Calculated properties

| compound | space group | case | method | remark | workfunction [eV] | observed |
|---|---|---|---|---|---|---|
| Co2CuAl | C2/c | (001) surface, 8.3 Å film | DFT (r2SCAN) | doubtful | 4.68 | - |
| WMoC(11-20) surface | P3m1, trigonal | film thickness 4.6 Å | DFT-PBE | - | 4.00 | - |
| C49 HfSi<sub>2</sub>(110) surface | Cmcm, orthorhombic | film thickness 7.1 Å | DFT-PBE | - | 3.25 | HfSi2 (Cmcm): work function 4.51 eV (298 K) |
| La<sub>3</sub>Pb<sub>7</sub>(010) surface | Cmmm, orthorhombic | film thickness 13.0 Å | DFT-PBEsol | - | 3.32 | - |
| WNi(101) surface | P4/mmm, tetragonal | film thickness 10.8 Å | DFT (LDA) | - | 5.36 | - |
| Fe(111) surface | Fm-3m, cubic | film thickness 9.8 Å | DFT-PBEsol | doubtful | 5.32 | Fe (Im-3m): work function 4.81 eV ((111) face) |
| NbSSe | P63mc | sheet, 3 layers | PBE+D3(BJ) | doubtful | 5.63 | - |
| AuPdZn<sub>2</sub>(110) surface | Fm-3m, cubic | film thickness 8.8 Å | DFT (LDA) | - | 4.77 | - |
| HfC | - | film with its surfaces parallel to the (110) planes, roughly 14 Å in thickness, outermost Hf sites occupied by Ta | revPBE | - | 4.25 | - |
| Nb<sub>2</sub>WMo<sub>2</sub>(0001) surface | R-3m, rhombohedral | film thickness 4.6 Å | DFT-PBEsol | - | 3.67 | - |
| ZrMoP2 | P-6m2 | (11-20) surface, 9.9 Å film | DFT-PBE | - | 3.92 | - |
| Y<sub>2</sub>C electride(11-20) surface | - | film thickness 3.6 Å | DFT-PBE | - | 2.66 | Y2C (R-3m): work function 2.9 eV (polycrystal, photoelectron spectroscopy) |
| rhombohedral Bi(0001) surface | R-3m, rhombohedral | film thickness 15.5 Å | DFT (LDA) | - | 4.32 | Bi (rhombohedral, R-3m): work function 4.34 eV |
| LiCu2F5 | Cmcm | (001) surface, 14.6 Å film | DFT-PBEsol | - | 7.34 | - |
| PdNiSi<sub>2</sub>(001) surface | P2<sub>1</sub>/m, monoclinic | film thickness 17.5 Å | DFT-PBEsol | - | 4.65 | - |
| LaMnFeGe<sub>2</sub>(100) surface | I-4m2, tetragonal | film thickness 8.2 Å | DFT-PBE | - | 3.89 | - |
| D023-ZrGa<sub>3</sub>(100) surface | I4/mmm, tetragonal | film thickness 4.0 Å | DFT (r2SCAN) | - | 3.94 | - |
| ordered Ta<sub>0.25</sub>Nb<sub>0.75</sub>(110) surface | Fm-3m, cubic | film thickness 9.3 Å | DFT-PBE | - | 4.58 | - |
| KCoMnAs<sub>2</sub>(100) surface | I-4m2, tetragonal | film thickness 3.8 Å | PW91 | - | 4.09 | - |
| ZrSnS<sub>4</sub> | P2/m, monoclinic | 2D form, 4 layers thick | DFT (LDA) | - | 6.62 | - |
| ordered NiGaS<sub>2</sub>Br<sub>0.5</sub>Cl<sub>1.5</sub> | - | 2D form | DFT (LDA) | doubtful | 5.94 | - |
| ordered Sn<sub>0.5</sub>Ge<sub>0.5</sub>Sb<sub>2</sub>Se<sub>4</sub> | - | arsenic at the selenium position (site 4 of 8) in a sheet, dopant: As, 6.25% | DFT-PBE | doubtful | 5.08 | - |
| NiZnSn<sub>2</sub> | - | film with its surfaces parallel to the (10-10) planes, roughly 7 Å in thickness, outermost Sn sites occupied by Al | DFT-PBEsol | - | 4.31 | - |
| LiAg | - | film with its surfaces parallel to the (10-10) planes, roughly 8 Å in thickness, outermost Li sites occupied by Au | DFT-PBE | - | 4.49 | - |